Simulation summary

LDA run on Zr5C3Si2 in #166, at 3 GPa finished: atomic volume = 14.7 Å³ per atom
PBEsol run on W7Ta in #115 finished: atomic volume = 16.1 Å³ per atom
SevenNet-0 (machine-learned potential) run on Mn3Co2Al3 in #187 finished: bulk modulus = 104 GPa
PBE run on Ta2Se5 in #139 finished: ΔH_f = -0.27 eV atom⁻¹
PBEsol run on Cd4Mg3ZnTe8 in #119, at 1.5 GPa finished: harmonic average of the effective mass of holes over crystal directions = 0.244 m0
BLYP run on cubic zinc monosulfide finished: bulk modulus = 61 GPa [experiment: bulk modulus 77.1 GPa]
HSE06 run on Y3Sc4N7 in C2/m, C2/m order with 48% unlike pairs finished: calculated smallest direct gap = 1.678 eV
LDA run on Sr2HfRuO6 in #12 finished: atomic volume = 12.3 Å³ per atom
GLLB-SC run on MgGeO2 in #99, at 6 GPa finished: CBM effective mass = 0.51 m0
PBE run on W6ZnSiSe6 in #174, at 6 GPa finished: atomic volume = 17.6 Å³ per atom
PBEsol run on Hf2Au in #139, -1.5% biaxial strain in the (001) plane finished: electronic density of states near the Fermi level (within about 0.2 eV) = 0.376 states/eV per atom, average v_F = 5.066 10⁵ m/s, strain energy = 4.140 meV per atom, average in-plane stress (tensile positive) = -2.328 GPa
LDA run on PbSiBi2 in #160 finished: ΔH_f = 0.37 eV atom⁻¹